formula, symmetry, method, result, measured
rhombohedral BaTiO3, R3m, GGA-PBEsol, "minimum principal converse piezoelectric coefficient d with the field along the polar axis 6.2 pC/N; largest squared coupling factor of the thickness-shear mode 74.4 %; maximum effective transverse piezoelectric coefficient e31,f 12.04 C/m²; maximum energy harvesting figure of merit e31,f²/ε 95.2 GPa", -
Tl₃K₃As₂, #155, r2SCAN+rVV10, magnetic moment 0.00 Bohr magnetons per atom, -
NaLiAs2Se4, Pc, HSE, computed E_g^dir 1.54 eV, -
AuBaSi, #198, linear response in PBEsol, dimensionless e-ph coupling constant 0.29, -
LiGaRh4O8, F-43m, r²SCAN, r2SCAN high-frequency relative permittivity 6.58, -
SnGa₂SiS₆, #1, r2SCAN+rVV10, lowest Γ-point optical vibrational wavenumber 65 cm⁻¹; highest zone-centre phonon wavenumber with the longitudinal-optical (LO) correction 575 cm⁻¹; mean polar phonon frequency 102 cm⁻¹, -
cesium fluoride, #194, r²SCAN, "highest Γ-point phonon frequency without LO–TO splitting 235 cm⁻¹; wavenumber of the most intense Raman band in the 120–400 cm⁻¹ region 132 cm⁻¹; scattering efficiency S of the strongest band at Raman shifts from 120 to 400 cm⁻¹ 14.6 10⁻⁹ per cm and steradian; total Raman dS/dΩ (non-LO modes, 120–400 cm⁻¹) 14.6 10⁻⁹ per cm and steradian; fraction of the full spectrum's integrated Raman intensity due to the strongest line from 120 to 400 cm⁻¹ 100 %", "CsF (Fm-3m): highest zone-centre phonon 127 cm⁻¹ (film, far-infrared transmission)"
KTeO₂F, #8, r²SCAN, "highest Γ-point phonon frequency without LO–TO splitting 756 cm⁻¹; wavenumber of the most intense Raman band in the 120–400 cm⁻¹ region 357 cm⁻¹; scattering efficiency S of the strongest band at Raman shifts from 120 to 400 cm⁻¹ 217.9 10⁻⁹ per cm and steradian; total Raman dS/dΩ (non-LO modes, 120–400 cm⁻¹) 476.8 10⁻⁹ per cm and steradian; fraction of the full spectrum's integrated Raman intensity due to the strongest line from 120 to 400 cm⁻¹ 17 %", -
TiK₂OF₄, #99, HSE, low-frequency dielectric constant 7.7, -
Hg₂GeF₆, #2, HSE, computed energy gap 3.83 eV, -
Hg₃Br₂, #12, r2SCAN+D4, smallest energy separation to the next band among states near the valence band maximum 0.47 eV; effective hole mass m_h* along the direction of smallest mass 0.29 m0; hole effective mass in the heaviest direction 1.47 m0; energy separation between the highest and second-highest valence bands at the VBM k-point 1.12 eV, -
Sn₂ZrS₆, #11, r²SCAN, low-frequency dielectric constant 17.8, -
Pb₂BaS₃, #139, HSE, computed E_g^dir 1.75 eV; theoretical density 6.23 g/cm³, -
BaCs₄I₆, #12, "r2SCAN, of the electrons alone", birefringence 0.017; refr. index 1.641, -
GaPdO₂, #166, GGA-PBE, theoretical density 7.37 g/cm³; signed distance to the hull of all other phases (positive above) 35 meV/atom; atomisation energy per atom 4.36 eV atom⁻¹; electronic density of states at the Fermi level N(E_F) 0.13 per eV per atom, -
KCaTaS4, Pnma, r2SCAN+rVV10, E_form -1.60 eV atom⁻¹, -